Formula & Symmetry & Theory & Remark & Formation energy from the elements [eV atom⁻¹] & observed \\
\hline
Ba2SrAl3Ge3H3 & R3 & SCAN & doubtful: it includes the strain energy of another functional's geometry & -0.61 & - \\
Hf2VCN2 & P3m1 & DFT (PBEsol) & - & -1.37 & - \\
B2 YAu & - & DFT (PBE) & - & -0.89 & - \\
tetragonal TaRhAl$_2$ & P4/mmm & RPBE & - & -0.48 & - \\
tetragonal Mo$_2$IrCu & P4mm & DFT (PBE) & doubtful: it includes the strain energy of another functional's geometry & 0.15 & - \\
rhombohedral MgZnSe$_2$ & R3m & DFT (PBE) & - & -0.96 & - \\
B2PN & Cm & DFT (PBE) & doubtful: it includes the strain energy of another functional's geometry & -0.29 & - \\
GaAl2PSb2 & Cm & PET-OMAD-S (machine-learned potential) & - & -0.22 & - \\
cubic Sr$_3$CaO$_4$ & Pm$\bar{3}$m & PBE+D3 & doubtful: it includes the strain energy of another functional's geometry & -2.85 & - \\
trigonal TaWGe & P3m1 & PET-MAD-S 1.6 (machine-learned potential) & - & 0.25 & - \\
chalcopyrite GaAlAs$_2$ & - & DFT (LDA) & doubtful: it includes the strain energy of another functional's geometry & -0.39 & - \\
Nb3Ag & Pm-3m & WC & - & 0.24 & - \\
Ga2BAs2Sb & I-4m2 & DFT (PBEsol) & - & 0.08 & - \\
hexagonal TaW$_2$N$_3$ & P$\bar{6}$m2 & DFT (PBE) & doubtful: it includes the strain energy of another functional's geometry & -0.40 & - \\
tetragonal TiIrCoAl & P4mm & DFT (PBEsol) & - & -0.73 & - \\
tetragonal Ga$_2$AlNAs$_2$ & I$\bar{4}$m2 & DFT (PBEsol) & - & -0.19 & - \\
cubic Be$_5$Pd & F$\bar{4}$3m & DFT (r2SCAN) & doubtful: it includes the strain energy of another functional's geometry & -0.32 & - \\
rhombohedral sodium bifluoride & R$\bar{3}$m & DFT (LDA) & doubtful: it includes the strain energy of another functional's geometry & -2.44 & formation enthalpy -920.27 kJ/mol (298 K) \\
trigonal Pb$_3$STe$_2$ & P$\bar{3}$m1 & DFT (PBEsol) & - & -0.42 & - \\
InAl2P2Sb & P3m1 & revTPSS & doubtful: it includes the strain energy of another functional's geometry & -0.22 & - \\
tetragonal TiWRuAg & P4mm & DFT (PBEsol) & - & 0.03 & - \\
WMo2Pt & P4/mmm & PET-OMat-S (machine-learned potential) & - & -0.07 & - \\
B2 ScRu & - & DFT (r2SCAN) & - & -0.58 & formation enthalpy -89 kJ/mol (give or take 0.023, by direct synthesis calorimetry) \\
cubic NbTa & Pm$\bar{3}$m & PET-OMat-S (machine-learned potential) & - & 0.00 & - \\
tetragonal La$_2$Bi & I4/mmm & r2SCAN+rVV10 & doubtful: it includes the strain energy of another functional's geometry & -0.91 & - \\
hexagonal Nb$_3$TaN$_4$ & P$\bar{6}$m2 & DFT (PBE) & doubtful: it includes the strain energy of another functional's geometry & -1.30 & - \\
hexagonal LaGeSi & P6$_3$/mmc & DFT (LDA) & - & -0.67 & - \\
Ta6SnSb & Pm-3 & MS2 & - & -0.15 & - \\
rhombohedral Ti$_2$CN & R$\bar{3}$m & DFT (PBEsol) & - & -1.46 & - \\
hexagonal lanthanum yttrium oxide & P$\bar{6}$m2 & DFT (PBEsol) & - & -3.33 & - \\
tetragonal ZrVC$_2$ & P4/mmm & DFT (PBEsol) & - & -0.51 & - \\
Ba2AlGaSi2H2 & Cm & DFT (r2SCAN) & doubtful: it includes the strain energy of another functional's geometry & -0.51 & - \\